Simulation summary

| compound | symmetry | case | method | result | observed |
|---|---|---|---|---|---|
| Ag2CdGeSe3Te | Cm | +1.6% biaxial strain in the (010) plane, other dimensions held | PBEsol | lowest optical phonon frequency at Γ (imaginary shown as negative) 31.92 cm⁻¹ | - |
| Ti2Pb | P63/mmc | - | PBEsol | shear modulus (VRH average) 52.53 GPa; aggregate Young's modulus Y (VRH) 136.9 GPa; elastic stiffness c11 195.1 GPa; elastic stiffness c12 109.0 GPa; elastic stiffness c13 45.59 GPa; elastic stiffness c33 251.8 GPa | - |
| intermetallic Ta2Al3 | #83 | - | HSE06 | volume 16.2 Å^3/atom | - |
| Cd3ZnS4 | P-43m | - | r²SCAN | volume 23.8 Å^3/atom | - |
| wurtzite CdTe | P63mc | +1% biaxial strain in the (11-20) plane | r²SCAN | calculated VBM–CBM gap 1.11 eV | CdTe (P63mc): band gap = 1.47 eV (film, UV-Vis absorption) |
| ordered Sr0.5Ca0.5AlSiO4F | #5 | biaxial ε_∥ = -1.5%, (010) plane | r²SCAN | volume 10.8 Å^3/atom | - |
| intermetallic V3MoW | #63 | - | PET-OMAD-S (machine-learned potential) | v_t (polycrystal) 2.033 km/s; θ_D from the mean sound velocity 285.2 K | - |
| Li2PbSnCl6 | R3 | - | r²SCAN | directional harmonic mean hole mass ⟨1/m_h*⟩⁻¹ 3.969 m_0 | - |